We ran PET-OMat-S (machine-learned potential) on monoclinic SnWO5 (space group Pm, #6) (+1% biaxial strain parallel to (001)) and found that its V/N is 14 Å3/atom.

We ran SCAN on monoclinic PtNiGe2 (space group P21/m, #11) (+1% biaxial strain parallel to (001)) and found that its calculated E_gap is 0.0 eV.

When CdHgMg2Se4 (space group Pmm2) (+4.5% shear strain between [010] and [100]) is calculated with DFT (PBE), the softest optical mode frequency at q = 0 (negative if unstable) is 28.21 cm^-1.

When tetragonal AgAl3 (space group P4/mmm, #123) is calculated with DFT (PBE), the electronic density of states near the Fermi level (within about 0.2 eV) is 0.320 states/eV per atom, the Drude plasma energy ħω_p averaged over directions is 9.427 eV, the ab-plane unscreened plasma frequency is 10.09 eV, the c-axis unscreened plasma energy is 7.944 eV, the ρ × λ (directional average) is 7.467 10⁻¹⁶ Ω m² and the in-plane ρλ product is 6.556 10⁻¹⁶ Ω m².

When tetragonal Cs2CuBiI6 (space group P4/mmm, #123) is calculated with PET-MAD-S 1.6 (machine-learned potential), the bulk elastic modulus is 20 GPa.

We ran DFT (PBE) on Ti2CN (space group P4/mmm) (at 4 GPa) and found that its electronic density of states near the Fermi level (within about 0.2 eV) is 0.304 states/eV per atom and its mean magnitude of the group velocity on the Fermi surface is 6.150 10⁵ m/s.

When monoclinic RhTa3O8 (space group P2/m, #10) is calculated with MACE-MPA-0 (machine-learned potential), the softest optical mode frequency at q = 0 (negative if unstable) is 53.50 cm^-1.

When RuFeTe2Se2 (space group P2/m) (+1.5% biaxial strain in the (100) plane, other dimensions held) is calculated with DFT (PBE) (remark: doubtful), the average nearest-neighbor distance is 2.503 angstrom, the shortest Fe–neighbor distance in the first coordination shell is 2.456 angstrom and the distance from Fe to its farthest first-shell neighbor is 2.552 angstrom.

When tetragonal SnCO4 (space group I-4, #82) is calculated with revPBE, the elastic stiffness coefficient c33 is 48.18 GPa, the elastic stiffness coefficient c44 is 26.23 GPa, the Voigt-Reuss-Hill Poisson ratio ν_VRH is 0.302, the longitudinal wave velocity of the polycrystalline aggregate is 4.134 km s⁻¹, the polycrystalline transverse sound velocity is 2.202 km s⁻¹ and the ΘD (elastic) is 308.1 K.

We ran B3LYP on orthorhombic ordered BaZr0.5Ti0.5O3 (space group Pmm2, #25) (at 6 GPa) and found that its calculated E_gap is 4.1 eV. In the lab, BaZr0.5Ti0.5O3 (alloy, Pm-3m) at ambient pressure shows a band gap of 3.3 eV (diffuse reflectance).

When tetragonal AlSi2TaO8 (space group I-4m2, #119) (in the ScSi2TaO8 lattice) is calculated with HSEsol, the calculated min. direct gap is 5.783 eV.

When orthorhombic IrAuRuAl (space group Pmmm, #47) (at 9 GPa) is calculated with DFT (PBEsol), the unit-cell parameter a is 3.585 angstrom, the lattice constant b is 3.926 angstrom, the c is 3.961 angstrom, the ρ is 15.40 g/cm³ and the average nearest-neighbor distance is 2.658 angstrom.

We ran HSE06@PBE on monoclinic ordered In0.5Al0.5N (space group Cm, #8) and found that its calculated E_gap is 2.2 eV. In experiments on In0.5Al0.5N (alloy, wurtzite, P63mc), the optical gap is 2.56 eV (film, sputtered on sapphire, degenerate n-type 10^20-10^21 cm-3, Burstein-Moss shifted).

When tetragonal ordered Ga0.5Sc0.5N (space group P4/mmm, #123) is calculated with DFT (PBE), the V/N is 11 Å3/atom.

When hexagonal Zr3Si3N8 (space group P-6, #174) is calculated with DFT (PBEsol), the formation energy is -1.2 eV atom⁻¹.

When orthorhombic Ba3HfTi2O9 (space group Pmm2, #25) is calculated with DFT (PBE), the me* is 0.82 m0.